GGA-PBEsol run on tetragonal EuFCl (P4/nmm) finished: atomic volume = 18.5 A^3/atom
r2SCAN meta-GGA run on monoclinic Hf2IrPdSi2 (P21/c), superlattice with a 2 + 2 repeat finished: atomic volume = 15.8 A^3/atom
GGA-PBEsol run on tetragonal MnCo2Al2Ga2 (P4mm), superlattice with a 1 + 1 repeat finished: atomic volume = 12.9 A^3/atom
HSE06 hybrid DFT run on AgFeCl3I (P1) finished: atomic volume = 35.5 A^3/atom
GGA-PBEsol run on monoclinic MgAl2Se2S2 (C2), superlattice with a 1 + 1 repeat finished: atomic volume = 23.3 A^3/atom
r2SCAN meta-GGA run on trigonal Hf3Zr3GeBi2 (P3), superlattice with a 2 + 2 repeat finished: atomic volume = 22.4 A^3/atom
GGA-PBEsol run on Y2AuMg (Fm-3m) finished: atomic volume = 23.8 A^3/atom
WC run on monoclinic CsRbC2N2 (Pm), superlattice with a 1 + 1 repeat finished: atomic volume = 22.7 A^3/atom
HISS run on Ca2Rh2SiGeN2 (P4mm), 1 + 1 superlattice finished: atomic volume = 15.9 A^3/atom
SevenNet-l3i5 (machine-learned potential) run on orthorhombic Li2Au2Ni (Pmmn), superlattice with a 2 + 2 repeat finished: atomic volume = 15.0 A^3/atom
HISS run on hexagonal Hf4Os2Al3In3 (P-6m2), superlattice with a 1 + 1 repeat finished: atomic volume = 18.1 A^3/atom
HSE06 hybrid DFT run on CeSnO4 (R-3m), 1 + 1 superlattice finished: atomic volume = 12.0 A^3/atom
GGA-PBEsol run on orthorhombic Hf2Sc4CuAu (Pmmm), superlattice with a 2 + 2 repeat finished: atomic volume = 19.9 A^3/atom
MACE-MPA-0+D3(BJ) (machine-learned potential) run on monoclinic ThPbS3 (P21/m) finished: atomic volume = 24.8 A^3/atom
rVV10 run on trigonal HfNbSeSTe2 (P3m1), superlattice with a 2 + 2 repeat finished: atomic volume = 26.0 A^3/atom
r2SCAN meta-GGA run on orthorhombic TiMo (Pmma), superlattice with a 2 + 2 repeat finished: atomic volume = 16.2 A^3/atom
GGA-PBEsol run on B2 RhAl (Pm-3m) finished: atomic volume = 13.1 A^3/atom
GGA-PBEsol run on cubic HfPd3 (Pm-3m) finished: atomic volume = 15.5 A^3/atom; vs measured: HfPd3 (P63/mmc): volume = 15.57 Å³/atom (diffraction)
MS2 run on CsCl-type PdAl finished: atomic volume = 14.1 A^3/atom
PET-MAD-S 1.6 (machine-learned potential) run on orthorhombic Pt2Ag5Au5 (Pmmm), superlattice with a 1 + 1 repeat finished: atomic volume = 17.2 A^3/atom
r2SCAN meta-GGA run on trigonal ordered HgSe0.25Te0.75 (P3m1) finished: atomic volume = 34.1 A^3/atom
GGA-PBEsol run on monoclinic Zr2HfTiSi4 (P21), superlattice with a 2 + 2 repeat finished: atomic volume = 16.5 A^3/atom
rSCAN run on trigonal Zr2C (P-3m1) finished: atomic volume = 17.4 A^3/atom
SG4 run on cubic Nb3In (Pm-3n) finished: atomic volume = 18.2 A^3/atom; vs measured: volume = 18.64 Å³/atom (diffraction)
GGA-PBEsol run on hexagonal Hf2OsIn3 (P63/mmc) finished: atomic volume = 19.5 A^3/atom
GGA-PBEsol run on delafossite CuGaO2 (R-3m) finished: atomic volume = 10.9 A^3/atom; vs measured: volume = 11.32 Å³/atom (diffraction)
LAK run on orthorhombic YLuBiO2 (Cmmm), superlattice with a 1 + 1 repeat finished: atomic volume = 20.5 A^3/atom
PET-OMat-S (machine-learned potential) run on VFePt2 (P4/mmm) finished: atomic volume = 14.0 A^3/atom
PET-OMat-S (machine-learned potential) run on hexagonal SnAu (P6/mmm), superlattice with a 2 + 2 repeat finished: atomic volume = 23.8 A^3/atom; vs measured: SnAu (P63/mmc): volume = 22.35 Å³/atom (diffraction)
r2SCAN meta-GGA run on rhombohedral VIr2Si3 (R3m) finished: atomic volume = 15.4 A^3/atom
r2SCAN meta-GGA run on monoclinic ordered Al0.5Ga0.5 (C2/m), superlattice with a 2 + 2 repeat finished: atomic volume = 17.6 A^3/atom
EAM (force field) run on tetragonal MoPd3 (I4/mmm) finished: atomic volume = 15.6 A^3/atom